DFT results

We ran DFT-r2SCAN on the (001) surface of Bi4Ta6Nb13O13 in P4mm and found that its γ_surf is 0.41 J/m^2.
In experiments on V2O5 (Pmmn), the volume is 12.91 Å³/atom (diffraction). When V₂O₅ in Cc is calculated with r2SCAN+D4, the volume per atom is 13.0 Å³/atom.
We ran DFT-r2SCAN on NbTaLi₂O₄ in Pmma and found that its shear modulus G is 114 GPa and its Young's modulus is 280 GPa.
We ran r2SCAN+U on double perovskite IrNiLa₂O₆ and found that its density is 8.34 g/cm3 and its decomposition energy (negative if stable) is -4 meV/atom.
When ScSbO3 in R-3 is calculated with optB86b-vdW, the density is 4.42 g/cm3 and the decomposition energy (negative if stable) is 50 meV/atom.
Experiment gives Cr2O3 (R-3c) a refractive index of 2.5 (at 589.3 nm, 293 K). We ran r2SCAN+DMFT at 600 K with no U on the anions, paramagnetic, at long wavelengths on α-Cr₂O₃ (double counting: following, bands: r2scan, kelvin: 600, wavelength: 633) and found that its n(ω→0) from DMFT is 2.53.
We ran r2SCAN+rVV10 on a (1 0 0) slab of SnBa₃S in Pnma and found that its IP is 1.84 eV.
Measurements on GaN (P63mc) find a band gap of 3.39 eV (300 K). When GaN in P3m1 is calculated with DFT-HSE06, the calculated energy band gap is 2.47 eV.
We ran HSEsol on AlHg₄Tl₂Br₃Cl₆ in P1 and found that its calculated minimum direct band gap is 3.97 eV, its calculated E_g (with SOC) is 3.83 eV, its density is 5.42 g/cm3 and its decomposition energy (negative if stable) is 31 meV/atom.
We ran DFT-r2SCAN on a (0 1 0) slab of Li₅SbO₅ in C2/m and found that its γ_surf is 0.75 J/m^2.
Experiment gives HfS3 (P21/m) a density of 5.7 g/cm³. When HfS3 in P21/m is calculated with r2SCAN+rVV10, the density is 5.58 g/cm3 and the cohesive energy per atom is 5.37 eV atom⁻¹.
When ZnHgTe₂ in Pna2₁ is calculated with DFT-HSE06, the net spin moment is 0.00 Bohr magnetons per atom.
We ran DD-r2SCANH with spin-orbit coupling on layered perovskite Nb₂Sr₂O₇ in Cmc2₁ and found that its DD-r2SCANH minimum direct gap minus fundamental gap is 0.21 eV.
When SnSb₄As₃ in R3m is calculated with DFT-r2SCAN, the compression modulus is 35 GPa.
We ran derived from AMSET without the carriers' screening of phonons (r2SCAN's bands fitted to HSE06's, with spin-orbit coupling), and from the phonons' Boltzmann equation (r2SCAN+rVV10) on Sn₂AgLiSi₃As₆ in I222 (temperature: 300) and found that its figure of merit zT at room temperature and optimal hole doping, with κ_l from first principles is 0.26.
When Zn₂CuLuTe₄ in R3m is calculated with r2SCAN+rVV10, the compression modulus is 55 GPa.
When Zn₂AuAg in I4̄m2 is calculated with G0W0 from r2SCAN, the G0W0 electron lifetime at 2 eV is 22.0 fs, the inelastic mean free path of electrons at 2 eV from one-shot GW is 26.6 nm, the inelastic mean free path of electrons at 5 eV from one-shot GW is 5.8 nm, the G0W0 hole lifetime at 2 eV is 14.5 fs and the hot-hole inelastic mean free path λ_h at 2 eV from one-shot GW is 16.5 nm.
When Sc₅Te₄Se in I4/mmm is calculated with r2SCAN+rVV10, the enthalpy of formation is -1.40 eV atom⁻¹.
When beta-AlGaO₃ is calculated with an optimally tuned hybrid (PBE-based, with a spin-orbit correction), the calculated E_g,dir − E_g,fund (OT hybrid functional) is 0.05 eV.
When Pb₃Ti₅ in Cmcm is calculated with DFT-r2SCAN, the density is 8.93 g/cm3, the decomposition energy (negative if stable) is 42 meV/atom, the cohesive energy per atom is 4.09 eV atom⁻¹ and the DOS at the Fermi level is 0.65 per eV per atom.
We ran DFT-HSE06 on GaSe₃ in P1̄ and found that its enthalpy of formation is -0.42 eV atom⁻¹.
We ran Boltzmann equation in r2SCAN+U on AlCuO₂ in Pna2₁ and found that its mean phonon Γ/ω at room temperature (r2SCAN+U BTE) is 10.28 %.
When Ga₂AgSbS₂ in Cmc2₁ is calculated with DFT-r2SCAN, the compression modulus is 57 GPa.
When Cu₂LiAs in F4̄3m is calculated with DFT-PBEsol, the net spin moment is 0.00 Bohr magnetons per atom.